Within PET-OMat-S (machine-learned potential), AlB2Ga2P5 [R3m] is found to have a volume of 17.0 Å³/atom.
Within BEEF-vdW, SrZnSi [P63/mmc] is found to have a volume of 24.4 Å³/atom.
Within r²SCAN, N6RuW5 [P-6m2] is found to have a volume of 10.2 Å³/atom.
In experiments on AlRu (Pm-3m), the volume is 13.39 Å³/atom (diffraction). AlRu [P4/mmm] was studied in r²SCAN, where its volume equals 13.3 Å³/atom.
Within GGA-PBEsol, C5CuFeN6O [I4mm] (biaxially strained by +2.4% in the (001) plane) is found to have a volume of 20.0 Å³/atom.
Within MACE-MPA-0 (machine-learned potential), AsCaMgPSr [Cmc2_1] (pressure: 1 GPa) is found to have a volume of 25.3 Å³/atom.
LaPdPtY [Amm2] was studied in GGA-PBEsol, where its volume equals 22.9 Å³/atom.
CaMg2H6 [P4/mmm] was studied in DFT-LDA, where its volume equals 11.2 Å³/atom.
Within DFT-LDA, AsBCa3O3 [P6_3/mmc] is found to have a volume of 16.2 Å³/atom.
Within PET-MAD-S 1.6 (machine-learned potential), AlCuInLiTe4 [I-4] is found to have a volume of 29.9 Å³/atom.
CdCu4O6Zn [Pmm2] was studied in HSE, where its volume equals 11.1 Å³/atom.
As2B5Bi2Sb [R3m] (biaxially strained by -1% in the (0001) plane) was studied in MACE-MPA-0 (machine-learned potential), where its volume equals 17.1 Å³/atom.
Within SevenNet-l3i5 (machine-learned potential), TiRuAl4 [Cmmm] is found to have a volume of 18.4 Å³/atom.
Within PET-MAD-S 1.6 (machine-learned potential), BaNbO6ScSr [Cm] is found to have a volume of 13.6 Å³/atom.
Within BLYP, AgCuSn2 [P4/mmm] is found to have a volume of 22.7 Å³/atom.
Within EAM (force field), Co4NiTi3 [Im-3m] is found to have a volume of 13.4 Å³/atom.
AlIn2N3 [P3m1] was studied in SevenNet-0+D3(BJ) (machine-learned potential), where its volume equals 13.9 Å³/atom.
Within r²SCAN, Hg3SeTe2 [I-4m2] ([100] axis strained uniaxially by -1.5%) is found to have a volume of 33.3 Å³/atom.
In experiments on unstrained AgInSe2 (I-42d), the volume is 27.00 Å³/atom (diffraction). chalcopyrite AgInSe2 (biaxially strained by +1.5% in the (110) plane) was studied in DFT-LDA, where its volume equals 27.5 Å³/atom.
Within SevenNet-0 (machine-learned potential), Ag2K2S4Th [C2/m] is found to have a volume of 25.8 Å³/atom.
Within r2SCAN+SOC, Hf4RhZn [P4/mmm] (biaxially strained by +2% in the (001) plane) is found to have a volume of 19.3 Å³/atom.
Within PET-OMAD-S (machine-learned potential), BeCu2SnS4 [I-42m] is found to have a volume of 17.9 Å³/atom.
Within GGA-PBEsol, Au2HgScSi2 [Amm2] is found to have a volume of 17.9 Å³/atom.
Within r2SCANh, zinc-blende AlP [F-43m] (biaxially strained by +1% in the (110) plane) is found to have a volume of 20.7 Å³/atom.